CdKSb (P4/nmm) was studied in r²SCAN+rVV10, where its bulk/shear modulus ratio equals 1.92, its longitudinal sound velocity v_L equals 3.10 km s⁻¹, its speed of sound (transverse waves) equals 1.72 km s⁻¹, its average acoustic velocity equals 1.92 km s⁻¹, its Debye temperature equals 181 K and its κ_min equals 0.37 W m-1 K-1. Experiment gives CdKSb (P4/nmm) a longitudinal speed of sound of 2.688 km/s (tetragonal, ceramic, 300 K, ultrasonic echometer), a transverse speed of sound of 1.565 km/s (tetragonal, ceramic, 300 K, ultrasonic echometer) and a mean speed of sound of 1.736 km/s (polycrystal). Within DFT-r2SCAN, Sn4PdCo (R-3m) is found to have a shear modulus of 35.8 GPa, an elastic modulus of 95.6 GPa, a Poisson's coefficient ν of 0.33, a mass density of 8.47 g cm⁻³, an incompressibility K of 96.5 GPa and a universal anisotropic index of 0.05.